Simulation summary

Mg₄O₈SnZr (P2/m), (001)-plane biaxial strain: +3%; r²SCAN; V/N 11.7 Å³/atom
BiGa (Pm-3m); r²SCAN; V/N 25.2 Å³/atom
ordered Hf₀.₇₅Zr₀.₂₅S₁.₂₅Se₀.₇₅ (Pm), +1.5% strain applied along the [100] axis; GLLB-SC; hole eff. mass (directional harmonic avg.) 0.355 m₀
h-BN (P6₃/mmc), +1% strain applied along the [1-100] axis; vdW-DF-cx (remark: without LO-TO splitting); highest-frequency Γ mode without LO–TO splitting 1368 1/cm [experiment: unstrained BN (hexagonal, AA' stacking, P63/mmc): highest zone-centre phonon = 1366 cm⁻¹ (Raman spectroscopy)]
YScAlN3 (Imm2), +2.4% biaxial strain in the (001) plane; r²SCAN; theoretical direct band gap 1.765 eV
C₃GeSi₂ (P6₃mc); LDA; theoretical direct band gap 3.059 eV
BaSi₂ (P6/mmm), at 1 GPa; PW91+SOC; density of states within about 0.2 eV of the Fermi energy 0.575 states/eV per atom
MnAu2Al (Fm-3m); revPBE; density of states within about 0.2 eV of the Fermi energy 0.401 states/eV per atom; average vF 8.078 10⁵ m/s; spin polarization ratio near the Fermi energy -27.48 %; largest local magnetic moment (spin contribution) 3.709 μ_B